Computed values

GGA-PBEsol gives monoclinic Gd3Rb2TlS6 (#12) a magnetization M of 1.75 μB per atom.

WC predicts that cubic VPd3 (#221) (under uniaxial strain of +1.5% in the [111] direction) (remark: not the ground state; doubtful) has a magnetization M of 0.31 μB per atom.

PBEsol+SOC gives cubic CoAl7 (#225) (cell parameters taken from CoPd7) a magnetization M of 0.00 μB per atom.

DFT-LDA predicts that monoclinic Fe9Ge (#12) (at 10 GPa) has a magnetization M of 1.92 μB per atom.

HISS gives D019 MoCo3 a magnetization M of 1.83 μB per atom.

GGA-PBEsol gives Cr2Pt3 (I4/mmm) (remark: doubtful) a magnetization M of 0.13 μB per atom.

r2SCAN meta-GGA gives cubic TaCo2In (#225) a magnetization M of 0.50 μB per atom.

GGA-PBEsol gives YNi (Pm-3m) (on the lattice of YPt) a magnetization M of 0.00 μB per atom.

rMGGAC predicts that rhombohedral MnMgC2O6 (#148) has a magnetization M of 0.50 μB per atom.

HISS predicts that CrPb4 (Im-3m) (remark: not the ground state) has a magnetization M of 0.74 μB per atom.

r2SCAN0 predicts that orthorhombic MnO (#36) (ε_biax = -2% in the (001) plane) has a magnetization M of 0.00 μB per atom.

LDA+U gives rhombohedral NaIrF6 (#148) a magnetization M of 0.25 μB per atom.

HSE12s predicts that tetragonal Cs2RhClBr5 (#107) has a magnetization M of 0.11 μB per atom.

PBEsol+SOC predicts that rhombohedral MnFe2Ni (#166) has a magnetization M of 2.21 μB per atom.

PBEsol+SOC predicts that rhombohedral Ba2SrRuO6 (#148) (remark: not the ground state) has a magnetization M of 0.20 μB per atom.

DFT-LDA gives TiMnTe4 (P-3m1) (+1.5% shear strain between [11-20] and [0001]) a magnetization M of 0.46 μB per atom.

DFT-LDA predicts that rhombohedral Mn2Hg2STe3 (#160) has a magnetization M of 1.21 μB per atom.

r2SCAN meta-GGA predicts that rhombohedral V6WO12 (#148) has a magnetization M of 0.63 μB per atom.

GGA-PBEsol gives rhombohedral CoFeO3 (#161) a magnetization M of 0.00 μB per atom.

TASK predicts that Ni3NCl2I (Pm) has a magnetization M of 0.35 μB per atom.

r2SCAN+D3(BJ) gives hexagonal MoVSe4 (#187) a magnetization M of 0.17 μB per atom.

r2SCAN meta-GGA gives cubic Co4Ti3Al (#229) (cell parameters taken from Co4Ti3Fe) a magnetization M of 0.36 μB per atom.

GGA-PBEsol predicts that rhombohedral BaIr (#166) (at 4 GPa) (remark: doubtful) has a magnetization M of 0.00 μB per atom.

DFT-LDA gives tetragonal Ba2V2Se2OF2 (#139) (remark: not the ground state; doubtful: it relaxed to a cell whose proportions differ from the given one's by over 8%) a magnetization M of 0.00 μB per atom.

HSE06 hybrid DFT gives monoclinic Mg2Sc2MoWO8 (#12) (under uniaxial strain of -1.5% in the [010] direction) (remark: not the ground state) a magnetization M of 0.00 μB per atom.

HSE06 hybrid DFT gives BaMnO2 (Cmcm) (on the lattice of BaCuO2) a magnetization M of 0.96 μB per atom.

HSE06 hybrid DFT gives L10 CoPt (uniaxial [110] strain of +2.4%, laterally clamped) a magnetization M of 1.28 μB per atom. Experimentally, unstrained CoPt (P4/mmm) has a net moment of 1.2 μB/atom.

DFT-LDA gives Nb5Fe (P4/mmm) (+1.6% biaxial strain in the (001) plane, other dimensions held) a magnetization M of 0.06 μB per atom.

mBEEF gives Ni2AuCu (C2/m) a magnetization M of 0.32 μB per atom.

r2SCAN meta-GGA gives trigonal VWS2Te2 (#156) a magnetization M of 0.17 μB per atom.

WC gives orthorhombic CaMn2NAs (#63) a magnetization M of 0.00 μB per atom.

r2SCAN+rVV10 gives tetragonal FeCu2In4 (#139) (remark: not the ground state) a magnetization M of 0.28 μB per atom.